Simulation summary

Within PET-OMat-S (machine-learned potential), orthorhombic AlIn2ScN4 (space group Fmmm) is found to have an atomic volume of 11.6 Å³ per atom.
Within DFT (r2SCAN), WGeSi (space group Cmmm) (+2.4% biaxial strain in the (001) plane) is found to have a density of states N(E) averaged over approximately E_F ± 0.2 eV of 0.185 states/eV per atom.
Within r2SCAN+rVV10, orthorhombic Ti2SnCaO6 (space group Pmm2) (remark: doubtful: it includes the strain energy of another functional's geometry) is found to have an E_form of -3.05 eV atom⁻¹.
rhombohedral cadmium metastannate (space group R32) was studied in RPBE, where its electron band mass equals 0.16 m_e.
rutile MgF2 (space group P42/mnm) (started as rutile) was studied in DFT (LDA) (remark: without LO-TO splitting), where its highest phonon wavenumber at q = 0 (without LO–TO splitting) equals 533 1/cm. When it is measured, the highest zone-centre phonon is 515 cm⁻¹ (polarized Raman scattering at room temperature).
TaNbO5 (space group I4mm) was studied in r2SCAN+rVV10, where its calculated direct band gap equals 1.729 eV.
Within DFT-PBE, monoclinic antimony selenide (space group P2_1/m) is found to have an atomic volume of 30.5 Å³ per atom. In experiments on Sb2Se3 (Pnma), the volume is 26.92 Å³/atom (diffraction).
Within DFT-PBE, InGaPSb (space group R3m) is found to have an E_form of -0.21 eV atom⁻¹.